Computed values

* Mn3B4 (Immm): r2SCAN+D4 mean atomic volume 8 A^3/atom [observed: volume = 8.24 Å³/atom (diffraction)]
* VCl₃ (No. 148): r2SCAN enthalpy of formation -1.6 eV/atom [observed: formation enthalpy = -137 kcal/mol, or -1.485 eV/atom (298 K)]
* Ca₃WO₆ (No. 14): r2SCAN calculated min. direct gap 3.86 eV
* CoP (No. 62): HSEsol stiffness matrix element C33 370 GPa, stiffness matrix element C44 123 GPa, stiffness matrix element C66 137 GPa
* trigonal Mg₃Sb₂: revPBE+D3 unit-cell parameter a 4.487 Å, c lattice constant 7.080 Å [observed: a = 4.55, c = 7.22 Å (powder X-ray diffraction)]
* calcite CaCO3 (R-3c): SCAN stiffness matrix element C33 90.6 GPa, stiffness matrix element C44 32.8 GPa, stiffness matrix element C66 43.8 GPa [observed: C33 = 84 GPa (calcite), C44 = 34.2 GPa (calcite, single crystal, 298 K), C66 = 43.7 GPa (calcite, single crystal)]
* Re₂O₇ (No. 19): PBE (remark: it relaxed far from the starting structure) enthalpy of formation -1.6 eV/atom [observed: formation enthalpy = -1238 kJ/mol (298 K)]
* CdI2-type TiCl₂: AM05 (remark: it relaxed far from the starting structure) net spin moment 0.0 Bohr magnetons per atom
* Ca₁₂Al₁₄O₃₃ (No. 82): revPBE (remark: without LO-TO splitting) maximum zone-center phonon frequency (no LO-TO splitting) 875 cm-1
* Nb5Ge3 (I4/mcm): B3LYP enthalpy of formation -0.4 eV/atom
* In₆S₇ (No. 11): r2SCAN energy required to separate the solid into free neutral atoms 3.39 eV/atom
* AsSeI (No. 14): vdW-DF-cx mean atomic volume 28 A^3/atom [observed: volume = 30.09 Å³/atom (diffraction)]
* chalcopyrite ZnSnAs₂ (No. 122): LAK enthalpy of formation -0.3 eV/atom [observed: formation enthalpy = -0.152 eV/atom]
* Pb₂V₂O₅(SeO₃)₂ (No. 2), at the r2SCAN geometry: PBE0 calculated min. direct gap 4.45 eV
* SiP₂O₇ (No. 205): PBEsol, harmonic, on the crystal relaxed again in that (remark: without LO-TO splitting) maximum zone-center phonon frequency (no LO-TO splitting) 1328 cm-1 [observed: highest zone-centre phonon = 1234 cm⁻¹ (cubic, polycrystal, Ag mode, Raman spectroscopy)]
* B1 KI: PBEsol enthalpy of formation -1.5 eV/atom [observed: formation enthalpy = -327.9 kJ/mol (298 K)]
* Cs2CdSn3Se8 (P212121): r2SCANh mean atomic volume 35 A^3/atom [observed: volume = 33.44 Å³/atom (293 K, diffraction)]
* ZnTe (No. 216): RPBE calculated band gap E_g 1.0 eV [observed: band gap = 2.28 eV (298 K)]
* pyrite-type SiP2 (Pa-3): vdW-DF3-opt2 enthalpy of formation -0.2 eV/atom
* CaSnO₃ (No. 62): rVV10 G_iso 76.0 GPa, E_iso 194 GPa, Poisson's ratio (polycrystalline average) 0.275, stiffness matrix element C11 267 GPa, stiffness matrix element C12 89.5 GPa, stiffness matrix element C13 104 GPa [observed: shear modulus = 89.3 GPa (powder, ultrasonic interferometry)]
* WCl4 (C2/m): PBE+D3 mean atomic volume 23 A^3/atom
* cubic Laves phase YAl₂: r2SCAN, Reuss's bound at 300 K bulk modulus B 82 GPa [observed: bulk modulus = 80 GPa]
* NaClO3 (P213): r2SCAN0 calculated min. direct gap 8.84 eV
* Na₆Si₃OS₈ (No. 14): r2SCAN enthalpy of formation -1.4 eV/atom